First-principles data

In the lab, unstrained CrSi2 (P6222) shows a smallest direct gap of 0.67 eV (optical absorption). At the mBJ level, C40 CrSi2 (P6222) (+1.5% uniaxial strain along [11-20]) shows a calculated smallest valence-to-conduction band gap at the same k-point of 0.690 eV.
At the hybrid DFT (HSE06) level, ordered ZrIn0.5Al0.5 (P4/mmm, #123) (remark: without LO-TO splitting) shows an ω_max(Γ) of 303 1/cm.
At the PET-MAD-S 1.6 (machine-learned potential) level, AlN2Nb4Ru (P-6m2, #187) shows a shear modulus (VRH average) of 83.18 GPa, an E_VRH of 219.7 GPa, a C11 of 336.9 GPa, a C12 of 113.7 GPa, a C13 of 151.2 GPa and a C33 of 334.0 GPa.
At the DFT (PBEsol) level, GeSc2Te (R-3m, #166) shows a D(E) averaged from about 0.2 eV below to about 0.2 eV above E_F of 0.196 states/eV per atom, an avg. Fermi velocity v_F of 5.858 10⁵ m/s, a shear modulus (VRH average) of 41.91 GPa, an E_VRH of 105.7 GPa, a direction-averaged ω_p of 2.771 eV and an intraband plasma frequency ω_p (E ∥ ab) of 2.844 eV.
At the DFT (r2SCAN) level, ordered TiSb0.5P0.5 (P6_3/mmc, #194) (in the unit cell of Zr2SbP) shows a calculated electronic band gap of 0.00 eV.
According to DFT (PBEsol), LuO4W (P2/c, #13) ((010) biaxial strain, ε = +1.6%) has a D(E) averaged from about 0.4 eV below to about 0.4 eV above E_F of 0.469 states/eV per atom, an energy relative to the unstrained structure of 5.104 meV per atom and a mean in-plane stress σ_∥ (positive = tensile) of 4.326 GPa.
According to WC, AlAs3In3Sb (Pmm2, #25) has an average volume per atom of 28.4 Å^3/atom.
At the DFT (PBEsol) level, Li2MgI4 (Cmmm) shows an incompressibility of 18 GPa.
At the DFT (r2SCAN) level, TiPt2Ga (P63/mmc) shows a D(E) averaged from about 0.2 eV below to about 0.2 eV above E_F of 0.475 states/eV per atom.
At the vdW-DF-cx level, Ca2MgS3 (Cc) (remark: doubtful) shows a hole effective mass m_h* harmonically averaged over directions of 5.001 m0.
According to rVV10, ottemannite Sn2S3 (Pnma) (-1.5% biaxial strain in the (001) plane, other dimensions held) (remark: without LO-TO splitting) has an ω_max(Γ) of 299 1/cm.
According to DFT (PBEsol), C4VW3 (Cmm2, #35) (remark: without LO-TO splitting) has an ω_max(Γ) of 698 1/cm.
At the MACE-MPA-0 (machine-learned potential) level, MoNbRu4Ti2 (P4/mmm, #123) shows a lowest zone-centre optic mode frequency (negative when imaginary) of 71.82 1/cm.
According to DFT (r2SCAN), KCuInGaTe4 (I-4) (remark: without LO-TO splitting) has an ω_max(Γ) of 209 1/cm.
When SiS2 (I-42d) is measured, a = 5.42, c = 8.718 Å (X-ray diffraction). When SiS2 (orthorhombic, Ibam) is measured, the density is 2.04 g/cm³. According to DFT (r2SCAN), tetragonal silicon disulfide (I-42d, #122) has a unit cell dimension a of 5.545 Å, a unit cell dimension c of 8.695 Å, a calculated density of 2.290 g/cm³, a ⟨d_NN⟩ of 2.136 Å and a mean nearest-neighbour (NN) distance of sulfur for a coordination number of 2 of 2.136 Å.
According to DFT (PBEsol), Al2Fe3Pb (P-3m1, #164) has a lowest zone-centre optic mode frequency (negative when imaginary) of 136.6 1/cm.
According to rVV10, Hf2SnS2Se4 (P3m1) (+1% uniaxial strain along [11-20]) (remark: without LO-TO splitting) has an ω_max(Γ) of 304 1/cm.
According to MS1, CuS2Sc (P-42_1m, #113) has a formation enthalpy of -1.32 eV atom⁻¹.
At the DSH level, ordered SrBr0.75Cl1.25 (Pm, #6) (shear strain of +3.6% between the [100] and [010] directions) shows a calculated electronic band gap of 8.04 eV.
Measurements on PbS (Fm-3m) find a volume of 25.91 Å³/atom (150 K, diffraction). According to r2SCAN-L, galena (lead(II) sulfide) (Fm-3m, #225) has an average volume per atom of 26.7 Å^3/atom.
According to HSE06+D3(BJ), thionyl dichloride (SOCl2) (P2_1/m, #11) has a calculated smallest valence-to-conduction band gap at the same k-point of 4.969 eV.
At the GLLB-SC level, Cd3S2Se2Zn (P3m1, #156) shows a calculated smallest valence-to-conduction band gap at the same k-point of 1.724 eV.
At the hybrid DFT (HSE06) level, NaLiAu2F8 (C2/m) (+3.6% biaxial strain in the (001) plane) shows an average volume per atom of 15.5 Å^3/atom.
According to DFT (PBEsol), GaIn4P3Sb2 (R3m, #160) ((11-20) biaxial strain, ε = +1.6%) has a lowest zone-centre optic mode frequency (negative when imaginary) of 26.91 1/cm.